First-principles data

When hexagonal WO3 (space group P6/mmm, hexagonal) (ε_[11-20] = -1%, uniaxial) is calculated with HSE06@PBE, the theoretical E_gap is 2.17 eV. In the lab, WO3 (hexagonal, P6/mmm) shows a band gap of 2.74 eV (nanostructure, UV-vis diffuse reflectance).
When orthorhombic CrVO4 (space group Cmcm, orthorhombic) (ε_[001] = -1.5%, uniaxial) is calculated with PBE, the length of lattice vector a is 5.604 Å, the length of lattice vector b is 8.377 Å, the unit-cell parameter c is 6.012 Å, the crystallographic density D_x is 3.929 g/cm^3, the average nearest-neighbor distance ⟨d_NN⟩ is 1.764 Å and the distance from oxygen to the closest atom in its first coordination shell is 1.668 Å. Experimentally, CrVO4 (Cmcm) has a = 5.568, b = 8.208, c = 5.977 Å (diffraction, on the paper's own axes).
When Pb5S2Te3 (space group I4/mmm, tetragonal) is calculated with HSEsol, the theoretical E_gap is 0.57 eV.
We ran PET-OMAD-S (machine-learned potential) on Zr4CdAlC2 (space group P-6m2, hexagonal) (+1.5% (0001) biaxial strain, out-of-plane dimension fixed) and found that its E(ε) − E(0) is 6.458 meV per atom and its mean in-plane stress (negative in compression) is 3.868 GPa.